Calculated properties

r2SCAN meta-GGA predicts that Cu₆Zn₇Al₄Se₈S₈ (space group P1) has a bulk modulus B of 74 GPa.

r2SCAN meta-GGA gives NbGeSb (space group I4/mmm) a bulk modulus B of 128 GPa.

r2SCAN meta-GGA predicts that MgWO₄·H₂O (space group P-1) has a bulk modulus B of 57 GPa.

r2SCAN meta-GGA gives Zr₈O₃N₆ (space group R-3m) a bulk modulus B of 134 GPa.

r2SCAN meta-GGA gives Li₁₈Cd₁₁Sn₁₀S₃₈ (space group P1) a bulk modulus B of 36 GPa.

r2SCAN meta-GGA gives Rb₃MgRh₃Sn₃O₁₄ (space group P1) a bulk modulus B of 63 GPa.

r2SCAN meta-GGA predicts that HfTcSi2 (space group Pbam) has a bulk modulus B of 195 GPa.

r2SCAN meta-GGA predicts that K₃Si₂C₁₂ (space group P-3m1) has a bulk modulus B of 87 GPa.

r²SCAN+rVV10 predicts that Ga₂Ge₂AsTe (space group R-3m) has a bulk modulus B of 43 GPa.

r²SCAN+U predicts that trilayer nickelate La₄Ni₃O₈ has a bulk modulus B of 142 GPa. In the lab, it shows a bulk modulus of 134 GPa (synchrotron powder XRD in a diamond anvil cell).

r2SCAN meta-GGA gives Ba7AgAl17Se32 (space group P1) a bulk modulus B of 30 GPa.

r2SCAN meta-GGA gives tetragonal spinel Zn₂GeO₄ a bulk modulus B of 187 GPa. When Zn2GeO4 (R-3) is measured, the bulk modulus is 117.8 GPa (powder, 295 K, synchrotron X-ray diffraction in a diamond anvil cell).

r²SCAN+rVV10 gives Be₄Te₃Se (space group I-42m) a bulk modulus B of 65 GPa.

r2SCAN meta-GGA predicts that Mg₄Zn₃O₇ (space group C2/m) has a bulk modulus B of 177 GPa.

r2SCAN meta-GGA predicts that Ba₃AgCdS₃F₃ (space group P-4m2) has a bulk modulus B of 55 GPa.

r²SCAN+U gives ZnNiMn₃O₈ (space group R-3m) a bulk modulus B of 121 GPa.